DFT results

When HfZrGe<sub>2</sub>O<sub>8</sub> in Cm, monoclinic is calculated with PBEsol, the static ε<sub>r</sub> is 12.7.

When Na<sub>2</sub>TlBiBr<sub>6</sub> in R3, rhombohedral is calculated with PBEsol, the static ε<sub>r</sub> is 11.5.

We ran PBEsol on Ba2CdWO6 in I4/m, No. 87 (under 6 GPa) and found that its static ε<sub>r</sub> is 23.9.

We ran r2SCAN+D4 on zinc-blende ZnS (-2% uniaxial strain along [001]) and found that its static ε<sub>r</sub> is 8.4. Experiment gives unstrained ZnS (cubic, F-43m) a static permittivity of 8.37 (single crystal, 298 K).

We ran PBEsol on ZnP<sub>2</sub> in Pna2<sub>1</sub>, orthorhombic and found that its static ε<sub>r</sub> is 11.0. Experiment gives ZnP2 (P21/c) a static permittivity of 9.1 (along a).

We ran r2SCAN on BaInO<sub>6</sub>I in P312, trigonal and found that its static ε<sub>r</sub> is 9.5.

We ran PBEsol on BeZn<sub>4</sub>Se<sub>5</sub> in I-4m2, tetragonal and found that its static ε<sub>r</sub> is 9.8.

We ran PBEsol on Na<sub>2</sub>In<sub>2</sub>OSe<sub>3</sub> in C2, monoclinic (on the lattice of Na2Ga2OSe3) (remark: doubtful) and found that its static ε<sub>r</sub> is 9.8.

When Zn<sub>6</sub>SnO<sub>8</sub> in Fm-3m, cubic is calculated with r2SCAN, the static ε<sub>r</sub> is 20.5.

We ran PBEsol on Cs<sub>2</sub>Rb<sub>2</sub>BeAsP in R3m, rhombohedral (remark: doubtful) and found that its static ε<sub>r</sub> is 9.1.

When tetragonal scheelite LuNbO<sub>4</sub> is calculated with PBEsol, the static ε<sub>r</sub> is 23.1. In experiments on LuNbO4 (C2/c), the static permittivity is 17.4 (ceramic, microwave frequency (GHz)).

We ran r2SCAN on BaMgAsBr in P4/nmm, tetragonal and found that its static ε<sub>r</sub> is 16.6.

We ran r2SCAN on ordered CsCl<sub>0.25</sub>Br<sub>0.75</sub> in Pm-3m, cubic (on the lattice of Fr4ClBr3) and found that its static ε<sub>r</sub> is 6.8.

When Ge<sub>2</sub>N<sub>2</sub>O in Cmc2<sub>1</sub>, orthorhombic (-0.8% biaxial strain in the (001) plane) is calculated with PBEsol, the static ε<sub>r</sub> is 7.6.

When Ag3AlGa2O6 in C2/m (+2% uniaxial strain along [001]) is calculated with r2SCAN, the static ε<sub>r</sub> is 10.6.

We ran r2SCAN on HgGaAlS<sub>3</sub>Se in P1, triclinic (-3% biaxial strain in the (010) plane, other dimensions held) and found that its static ε<sub>r</sub> is 10.5.

We ran PBEsol on SrNbSbO<sub>6</sub> in Cm, monoclinic and found that its static ε<sub>r</sub> is 13.1.

When Sr<sub>2</sub>MgN<sub>6</sub>C<sub>6</sub>O<sub>6</sub> in R-3, rhombohedral is calculated with r2SCAN+D3(BJ)-ATM, the static ε<sub>r</sub> is 8.1.

We ran PBEsol on Al<sub>4</sub>PAs<sub>2</sub>Sb in I-42m, tetragonal (remark: doubtful) and found that its static ε<sub>r</sub> is 12.0.

We ran r2SCAN on Cd<sub>2</sub>Zn<sub>3</sub>S<sub>2</sub>Se<sub>3</sub> in Imm2, orthorhombic (+1.5% biaxial strain in the (001) plane) and found that its static ε<sub>r</sub> is 9.7.

When CsRbCaH4 in I4mm is calculated with PBEsol, the static ε<sub>r</sub> is 9.5.

We ran PBEsol on Rb<sub>2</sub>NaInBr<sub>4</sub> in P2/m, monoclinic and found that its static ε<sub>r</sub> is 9.5.

We ran PBEsol on InAl<sub>2</sub>P<sub>2</sub>As in I-4m2, tetragonal and found that its static ε<sub>r</sub> is 11.9.

We ran PBEsol on MgZn<sub>4</sub>S<sub>4</sub>Se in Imm2, orthorhombic and found that its static ε<sub>r</sub> is 8.8.